First-principles data

- B2 TaW: r2SCAN bulk modulus B_0 258 GPa
- pyrite-type zinc peroxide: G0W0 with spin-orbit coupling calculated bandgap energy 5.11 eV; vs lab value: ZnO2 (Pa-3): band gap 4.6 eV (nanostructure, optical absorption)
- lanthanum dititanate pyrochlore: HSE06 net spin moment 0.00 μ_B/atom
- Ga12Mo in Im-3m, No. 229: r2SCAN with the coupling to phonons linear specific heat coefficient γ_el (r2SCAN, incl. any SOC correction) 4.62 mJ/(mol K²)
- In2KSb2 in C2/m, No. 12: r2SCAN+rVV10 ratio of the two largest principal plasma energies (smaller/larger) 0.62, solar absorptance of a flat surface 60 %, visible light transmission (VLT) at 200 nm film thickness 0.00 %, plasmonic FOM (−Re ε/Im ε) at 555 nm 0.00, 555 nm reflectivity 38 %, polarization-dependent reflectance difference (555 nm) 10 points
- AlPrSi in I41md, No. 109, (110)-oriented surface: r2SCAN+rVV10 workfunction 3.86 eV
- PbSc4Te3 in I4/mmm, No. 139: Ziman's formula (on r2SCAN's electron-phonon coupling, with PBEsol's spin-orbit correction) r2SCAN phonon-limited temperature coefficient of resistivity α at 300 K with any correction for spin-orbit coupling 0.356 % per K
- GaGeTe in R-3m: r2SCAN bulk modulus B_0 24 GPa
- titanium(III) metaphosphate in Cc, No. 9: r2SCAN modulus of elasticity in shear 41 GPa, modulus of elasticity in tension 97 GPa
- Ca3Nb2O8 in R-3m: MPB, on r2SCAN with the gap of HSE06 shortest anomalous-dispersion wavelength λ_min of a waveguide 609 nm
- strontium pyrotantalate in C2/m, No. 12: r2SCAN, of the electrons alone, at long wavelengths refractive index anisotropy (Δn) 0.078, refraction index 1.758
- PtIn6Ge2O9 in Fm-3m: HSE06 calculated bandgap energy 2.55 eV